Calculated properties

δ-titanium mononitride by DFT-r2SCAN => elastic tensor component C<sub>44</sub> 175.2 GPa, Poisson's ratio from the Hill-averaged bulk and shear moduli 0.226, polycrystalline longitudinal elastic wave velocity v<sub>l</sub> 10.18 km s⁻¹, shear sound speed (polycrystalline) 6.057 km s⁻¹, Debye characteristic temperature from elastic data 941.8 K [experimental value: C44 = 170 GPa (cubic), Poisson's ratio = 0.19 (cubic), longitudinal speed of sound = 9.4 km/s (Brillouin scattering), transverse speed of sound = 5.72 km/s (Brillouin scattering), Debye temperature = 636 K (B1, calorimetric, computed per mole of metal atoms, not per mole of all atoms, low-temperature specific heat)]
Co<sub>2</sub>NiSi<sub>6</sub> (P-3m1) by SevenNet-0 (machine-learned potential) => lowest Γ-point phonon frequency excluding acoustic modes (imaginary reported as negative) 59.22 cm^-1
Si<sub>9</sub>C (Imm2), +6.75% shear strain between [001] and [010] by DFT-PBEsol => mean nearest-neighbor separation 2.167 Å, shortest center-to-vertex distance in the C coordination polyhedron 1.901 Å, d<sub>max</sub> from C to its first coordination shell 2.082 Å
CuIn (R-3m) by MACE-MPA-0 (machine-learned potential) => ΔE relative to Imma 75.97 meV per atom
TlNaI<sub>2</sub> (P4/mmm), on the lattice of TlInI2 by DFT-PBEsol (remark: without LO-TO splitting) => highest phonon wavenumber at q = 0 (without LO–TO splitting) 103 cm^-1
NaLiBi<sub>2</sub>O<sub>6</sub> (R32) by SevenNet-0+D3(BJ) (machine-learned potential) => cell volume per atom 13 Å^3/atom
Cd4MnS5 (R3m) by WC => net spin moment 0.5 μB/atom
WVN<sub>2</sub> (Imm2) by PET-OMat-S (machine-learned potential) => ΔE<sub>f</sub> -0.8 eV/atom
antimony(III) iodide (P-31m) by PET-OMat-S+D3(BJ) (machine-learned potential) => ΔE<sub>f</sub> -0.7 eV/atom [experimental value: SbI3 (R-3): formation enthalpy = -100.5 kJ/mol (298 K)]
Nb<sub>2</sub>CSn MAX phase (P6<sub>3</sub>/mmc) by DFT-PBE => lowest Γ-point phonon frequency excluding acoustic modes (imaginary reported as negative) 71.61 cm^-1
TaAsCl (R3m), at 2 GPa by PBE+D3(BJ) => (V − V<sub>0</sub>)/V<sub>0</sub> -3.539 %
Ti<sub>4</sub>Al<sub>2</sub>CN (P-3m1) by SevenNet-0 (machine-learned potential) => cell volume per atom 14 Å^3/atom
Ta<sub>2</sub>W<sub>3</sub> (Fmmm), -1.2% biaxial strain in the (010) plane by DFT-PBEsol => cell volume per atom 16 Å^3/atom
perovskite KZnF3 (Pm-3m) by MS2 (remark: doubtful) => harmonic average of the effective mass of holes over crystal directions 1.209 m_0
CdGeBr6, sheet by DFT (LDA) => ionization potential 6.8 eV
delta-niobium mononitride by PBE+rVV10L => electronic density of states near the Fermi level (within about 0.2 eV) 0.494 states/eV per atom
SiGe (P3m1) by DFT-HSE06 => theoretical smallest valence-to-conduction band gap at the same k-point 1.360 eV
Li<sub>5</sub>TiP<sub>3</sub> (C2/c) by DFT-PBE => harmonic average of the effective mass of holes over crystal directions 1.052 m_0
MnNbS<sub>4</sub> (Amm2), +1.6% biaxial strain in the (100) plane by DFT-PBE => net spin moment 0.0 μB/atom
stannic oxide (P6<sub>3</sub>mc), +1.5% biaxial strain in the (0001) plane by CHGNet 0.3.0+D3(BJ) (machine-learned potential) => cell volume per atom 13 Å^3/atom [experimental value: unstrained SnO2 (P42/mnm): volume = 11.92 Å³/atom (diffraction)]
AlCu (Pmmn), +3.6% biaxial strain in the (010) plane by DFT-PBEsol => electronic density of states near the Fermi level (within about 0.2 eV) 0.289 states/eV per atom, average Fermi velocity 8.343 10⁵ m/s
InAl<sub>4</sub>P<sub>5</sub> (R3m) by DFT-PBEsol => cell volume per atom 21 Å^3/atom
iron orthotantalate (Cmmm) by DFT-r2SCAN (remark: not the ground state) => ΔE<sub>f</sub> -2.5 eV/atom
CoPtPdAg (Pmmm) by DFT-PBE => net spin moment 0.7 μB/atom
MoSeTe (P-3m1) by optB88-vdW => cell volume per atom 25 Å^3/atom
TaNbN<sub>2</sub> (P3m1), at 2.5 GPa by DFT-r2SCAN => (V − V<sub>0</sub>)/V<sub>0</sub> -1.031 %
PtNi<sub>3</sub>SiGe<sub>3</sub> (Pm) by SCAN (remark: doubtful: it includes the strain energy of another functional's geometry) => ΔE<sub>f</sub> -0.5 eV/atom
rock-salt silver(I) chloride by DFT-PBE => cell volume per atom 22 Å^3/atom [experimental value: volume = 21.33 Å³/atom (diffraction)]
Ti<sub>2</sub>V<sub>2</sub>Si<sub>3</sub>Ge (Pmmm) by DFT-r2SCAN => cell volume per atom 14 Å^3/atom
C49 titanium disilicide, +0.5% biaxial strain in the (010) plane by DFT-PBE => a-axis length 3.564 Å, b 13.51 Å, unit-cell parameter c 3.596 Å, D<sub>calc</sub> 3.990 g/cc, mean nearest-neighbor separation 2.513 Å, shortest center-to-vertex distance in the Si coordination polyhedron 2.407 Å [experimental value: TiSi2 (Cmcm): a = 3.55, b = 13.49, c = 3.55 Å (film, X-ray diffraction, on the paper's own axes); unstrained TiSi2 (C49, Cmcm): density = 3.85 g/cm³ (X-ray)]
bcc strontium by DFT-r2SCAN => electronic density of states near the Fermi level (within about 0.2 eV) 1.452 states/eV per atom, average Fermi velocity 2.939 10⁵ m/s, VRH shear modulus G 3.51 GPa, E<sub>Hill</sub> 9.47 GPa, elastic tensor component C<sub>11</sub> 10.95 GPa, elastic tensor component C<sub>12</sub> 10.10 GPa [experimental value: Sr (Fm-3m): shear modulus = 6.03 GPa, Young's modulus = 15.7 GPa]
AuCuSn<sub>2</sub> (P-3m1), +3% uniaxial strain along [0001] by LAK => electronic density of states near the Fermi level (within about 0.2 eV) 0.302 states/eV per atom, average Fermi velocity 11.81 10⁵ m/s